Formula	Space group	System	Theory	Remark	Result	measured
PdCo5	P-6m2	Fe substituting for Co (site 3 of 3), 20% Fe	r2SCAN	-	density of electronic states g(E) within roughly 0.4 eV on either side of the Fermi level 0.797 states/eV per atom; spin polarization near EF -65.90 %; total spin moment ms of the cell 10.35 μB; maximum site-projected spin moment 2.917 μB	-
CoFe	-	(110)-oriented slab, approx. thickness 10 Å, Ti instead of the outermost Fe	PBE	-	E_vac − EF 4.25 eV	-
AlOCl (aluminum oxide chloride)	Pmmn, orthorhombic	P_O, 1 in every 8 substituted	PBE0@PBE	-	theoretical largest Eg near the Fermi energy 3.287 eV; theoretical energy of the lowest unoccupied state relative to the highest occupied state 1.861 eV; total spin moment ms of the cell 1 μB; maximum site-projected spin moment 0.251 μB	-
LaPd2Si2	I4/mmm	(100) surface, 8.6 Å film	PBE	-	E_vac − EF 3.94 eV	-
MoCoSi	F-43m	Ru substituting for Co, 25% Ru	PBEsol	-	total spin moment ms of the cell 0.000 μB; maximum site-projected spin moment 0.000 μB	-
InGa3Se4	P21/m	neutral In vacancy, 32-atom cell	PBE+D3(BJ)	doubtful: the moment doesn't fit the electron count, so bands are partly filled on this k-mesh	theoretical largest Eg near the Fermi energy 0.743 eV; theoretical energy of the lowest unoccupied state relative to the highest occupied state 0.000 eV	-
Ge2SiSn	R3m, rhombohedral	(11-20) surface, 8.2 Å film with H-terminated surfaces	PBE+D3(BJ)	-	valence band maximum below the vacuum level 4.53 eV	-
SrTiO3 (strontium titanium oxide)	P4mm, tetragonal	-	PBEsol	-	frequency of the highest optical mode at Γ in the computed cell 831.4 1/cm	-
Ag3BiIn2O6	C2/m, monoclinic	(0 1 0) surface, 5.1 Å thin film	vdW-DF-cx	-	valence band maximum below the vacuum level 4.83 eV	-
Mo2Ti	Fmmm, orthorhombic	(0 1 0) surface, 9.1 Å thin film	PBE	-	nearest-neighbor distance averaged over all atoms 2.686 Å; vertical distance between the film's topmost and bottommost nuclei 6.864 Å; shortest interatomic contact 2.641 Å	-
3R-WS2	R3m	sheet, 2 layers	HSE06@PBE	doubtful	E_vac − E_CBM 3.51 eV	-
GeZnSnO4	Imma	-	SevenNet-0 (machine-learned potential)	-	G_Hill 36.76 GPa; VRH-averaged elastic modulus E 99.83 GPa; frequency of the highest optical mode at Γ in the computed cell 560.2 1/cm	-
Na6MnCl8	Fm-3m	neutral Cl vacancy (5-fold site), 30-atom cell	r2SCAN+rVV10	-	total spin moment ms of the cell 9 μB; maximum site-projected spin moment 4.461 μB	-
Al3Cu	P4/mmm, tetragonal	(1 1 0) surface, 3.9 Å thin film	PBE	doubtful: the k-mesh, or the interpolation on it, may be too coarse	density of electronic states g(E) within roughly 0.2 eV on either side of the Fermi level 0.573 states/eV per atom	-
Pb3GeSn2	P3m1	-	PBEsol	-	density of electronic states g(E) within roughly 0.4 eV on either side of the Fermi level 0.231 states/eV per atom	-
Bi2PbTe4	R3m, rhombohedral	-	LDA	-	theoretical largest Eg near the Fermi energy 0.203 eV; theoretical energy of the lowest unoccupied state relative to the highest occupied state 0.203 eV	Bi2PbTe4 (R-3m): band gap = 0.23 eV (an indirect gap, at 17 K, by angle-resolved photoemission, on a single crystal)
Ge2TaTi	Amm2, orthorhombic	(0 1 0) surface, 9.1 Å thin film	PBE	-	density of electronic states g(E) within roughly 0.2 eV on either side of the Fermi level 0.825 states/eV per atom	-
Co2Fe	I4/mmm, tetragonal	(0 0 1) surface, 21.3 Å thin film	EAM (force field)	-	specific surface energy 2.00 J m⁻²	-
normal spinel Mg2TiO4	Fd-3m	neutral Ti vacancy, 28-atom cell	PBE	-	theoretical energy of the lowest unoccupied state relative to the highest occupied state 0.000 eV	-
C2CuN2S2	P-1, triclinic	neutral V_Cu, 28 atoms per supercell	PBE+D3(BJ)	-	maximum host-atom displacement 0.342 Å	-
Ni2Cu5	C2/m	(100) surface, 4.0 Å film	PBE	-	nearest-neighbor distance averaged over all atoms 2.436 Å; vertical distance between the film's topmost and bottommost nuclei 3.115 Å; shortest interatomic contact 2.348 Å	-
Zr2CSn MAX phase	P63/mmc	-	LAK	-	density of electronic states g(E) within roughly 0.4 eV on either side of the Fermi level 0.354 states/eV per atom	-
GaInP2	C2/m, monoclinic	Te_P, 1 in every 18 substituted	PBE	-	density of electronic states g(E) within roughly 0.4 eV on either side of the Fermi level 0.446 states/eV per atom	-
Mo2S3Se	P2/m, monoclinic	-	PBE+D3(BJ)	-	volume per atom 17.9 Å^3/atom	-
rhombohedral lanthanum aluminum oxide	-	-	PBEsol	-	theoretical band gap 3.94 eV	band gap = 5.6 eV (single crystal, optical measurement)
Ga3O6Sc	R3, rhombohedral	-	AM05	-	effective mass of electrons 0.31 m₀	-
rhombohedral Bi2Se3	R-3m	sheet, 3 layers	HSE06@PBE	-	valence band maximum below the vacuum level 5.70 eV	-
3R-MoSSe	-	2D slab, 2-layer stack	LDA	doubtful	E_vac − E_CBM 5.12 eV	-
CuPt-ordered InAlP2	R3m	Ge substituting for P (next to 1 Al and 3 In), under -2.4% of biaxial strain in the (0001) plane ({111} on the underlying cubic axes), 12.5% Ge	PBEsol	-	unit-cell parameter a 3.913 Å; c 20.32 Å; avg. dopant–NN distance (4 neighbors) 2.502 Å; relative change in volume per atom 1.881 %	-
Ti2GaAl	Pmmm	(110) surface, 9.3 Å film	r2SCAN	doubtful: it includes the strain energy of another functional's geometry	specific surface energy 1.79 J m⁻²	-
rock-salt TiC	Fm-3m	Bi substituting for Ti, 1 in 16	PBE	doubtful: it includes the strain energy of another functional's geometry	ΔE_sub 9.14 eV	-
Br3ClF2V2	-	2D slab	WC	-	maximum site-projected spin moment 1.972 μB	-